DFT results

r2SCAN+U predicts that Ca2CoFeO6 (P21/c) has a calculated density of 4.55 g/cm3 and a total density of states (TDOS) at EF of 0.014 per eV per atom.
HSE06 gives RbOsCl6 (R-3) a calculated energy gap of 2.46 eV.
r²SCAN predicts that PdAsPO6 (P312) has a max. atomic moment of 1.37 μB, a spontaneous magnetization of 0.00 T and a lowest energy among non-FM spin configurations, referenced to FM of -52 meV per magnetic atom.
r²SCAN gives Gd4Rh7Pb6 (Im-3m) a calculated energy gap of 0.00 eV.
r²SCAN gives Li4ZnS3 (P3m1) a calculated energy gap of 2.01 eV.
r2SCAN+rVV10 gives Na3AgCu2O6 (P-1) a calculated density of 4.75 g/cm3, a ΔE vs. competing phases of 15 meV atom⁻¹ and an atomisation energy per atom of 3.72 eV atom⁻¹.
r²SCAN gives BaLaCuGaO5 (Cc) an enthalpy of formation of -2.50 eV atom⁻¹.
r²SCAN predicts that Hf2Ag (I4/mmm) has a magnetization M of 0.00 Bohr magnetons per atom.
r2SCAN+rVV10 gives TlYSe2 (P63/mmc) a cell volume per atom of 28.5 A^3/atom.
r²SCAN predicts that NaMgN (Pbcm) has a calculated energy gap of 1.21 eV.
r²SCAN predicts that K2NaOsO6 (Fmm2) has a calculated density of 4.43 g/cm3, a ΔE vs. competing phases of 34 meV atom⁻¹ and an atomisation energy per atom of 4.22 eV atom⁻¹.
LDA predicts that KNb3O8 (Cmcm) (compare: mixture) has a band gap calculated within the local density approximation of 2.67 eV. Experiment gives it a band gap of 3.7 eV (powder).